Calculated properties

Crystal	Space group	Case	Theory	Remark	Result	expt.
trigonal AlNbN2	P-3m1, No. 164	(0001) plane strained biaxially by +2.4%	DFT (PBE)	-	density of states N(E) averaged over approximately E_F ± 0.2 eV 0.295 states/eV per atom; average band velocity magnitude at E_F 4.275 10⁵ m/s; E(ε) − E(0) 20.54 meV/atom; average in-plane normal stress (+ tensile, − compressive) 13.25 GPa	-
monoclinic Ga3P2As	Cm, No. 8	Imm2 ordered phase	DFT (PBE)	-	mean atomic volume 22.2 Å³/atom	-
trigonal AlB2P2Sb	P3m1, No. 156	-	MACE-MPA-0 (machine-learned potential)	-	Hill-averaged shear modulus G_H 36.12 GPa; Young's modulus (Voigt–Reuss–Hill average) 95.48 GPa; elastic constant C11 133.7 GPa; elastic constant C12 60.69 GPa; elastic constant C13 60.84 GPa; elastic constant C33 177.3 GPa	-
orthorhombic Cu4NbTi	Amm2, No. 38	(001) plane strained biaxially by +1%	DFT (PBEsol)	-	mean atomic volume 13.4 Å³/atom	-
Ge2SbGaS5	P3m1	-	HSE06 hybrid DFT	-	calculated energy gap 0.60 eV	-
cubic Zr2SrBaO6	Fm-3m, No. 225	pressurized to 8 GPa	DFT (PBE)	-	electron band mass 0.49 mₑ	-
rhombohedral Hf3Al4C6	R-3m, No. 166	-	PET-OMat-S (machine-learned potential)	-	mean atomic volume 12.0 Å³/atom	-
Sr	Im-3m	-	DFT (PBEsol)	-	elastic constant C44 15.20 GPa; VRH Poisson's ratio 0.266	Sr (fcc, Fm-3m): Poisson's ratio = 0.28 (polycrystal, derived from measured elastic moduli)
CdCl2-type nickel chloride	-	-	rev-vdW-DF2	-	calculated energy gap 0.82 eV	band gap = 4.7 eV (single crystal, 100 K, photoconductivity)
trigonal CdCrSTe	P3m1, No. 156	uniaxial strain ∥ [1-100]: -0.5%	PET-OMat-S (machine-learned potential)	-	mean atomic volume 22.2 Å³/atom	-
hexagonal TiGeC2	P6_3mc, No. 186	-	PBE0	-	calculated smallest valence-to-conduction band gap at the same k-point 2.943 eV	-
rhombohedral TiSi6C7	R3m, No. 160	uniaxial ε_[0001] = +1.5%, ε_⊥ = 0	DFT (PBEsol)	-	electron band mass 1.18 mₑ	-
tetragonal TaCrC2	P4/mmm, No. 123	-	DFT (PBE)	-	longitudinal acoustic velocity (polycrystalline average) 7.067 km s⁻¹; transverse acoustic velocity v_T in polycrystalline form 4.216 km s⁻¹; Debye temperature derived from elastic moduli 637.6 K	-
cubic Cs2IBr	Fm-3m, No. 225	-	r2SCAN meta-GGA	-	E_f -2.01 eV atom⁻¹	-
tetragonal SnTiSr2O6	I4/m, No. 87	uniaxial strain ∥ [001]: +3%	SevenNet-l3i5 (machine-learned potential)	-	mean atomic volume 13.1 Å³/atom	-
vanadium aluminum carbide MAX phase	-	uniaxial strain ∥ [11-20]: +2.4%	DFT-LDA	-	mean atomic volume 11.5 Å³/atom	-
BaFCl	P4/nmm	-1% biaxial strain in the (100) plane	PET-OMat-S (machine-learned potential)	-	E(ε) − E(0) 1.147 meV/atom; average in-plane normal stress (+ tensile, − compressive) -0.762 GPa	-
trigonal Zn2Cd2Se2TeS	P31m, No. 157	-	Stillinger-Weber (force field)	-	Hill-averaged shear modulus G_H 32.04 GPa; Young's modulus (Voigt–Reuss–Hill average) 82.49 GPa; maximum zone-centre phonon frequency ω_max of the modelled cell 411.3 1/cm; configurational energy (P3m1 ordering taken as zero) -12.96 meV/atom	-
SrEu3O4	Pm-3m	on the lattice of BaEu3O4	DFT (PBE)	-	net magnetic moment μ 2.62 μB/atom	-
orthorhombic Cd2Mg2SeTe3	Fmm2, No. 42	(001)-plane biaxial strain: +2.4%, cell clamped out of plane	DFT (PBEsol)	-	mean nearest-neighbour distance 2.724 Å; shortest Te–neighbor distance in the first coordination shell 2.823 Å; longest Te bond length in the first coordination shell 2.859 Å	-
boron nitride	-	two-dimensional structure, in-plane ε_xx = ε_yy = +0.75%	MS2	without LO-TO splitting	highest optical phonon frequency at Γ 1345 1/cm	-
monoclinic Hg2PdPt	C2/m, No. 12	-	DFT (PBE)	-	D_calc 15.59 g cm⁻³; mean nearest-neighbour distance 2.831 Å; a 8.864 Å; unit-cell parameter b 3.105 Å; c 5.544 Å; cell angle beta (conventional cell) 101.1 °	-
Li4Nb3Mn3Te2O16	Cm	+2.4% uniaxial strain along [010]	r2SCAN meta-GGA	not the ground state	calculated energy gap 0.76 eV	-
orthorhombic germanium dioxide	Pccn, No. 56	(001) plane strained biaxially by +4.5%	r2SCAN meta-GGA	-	electron band mass 0.37 mₑ	-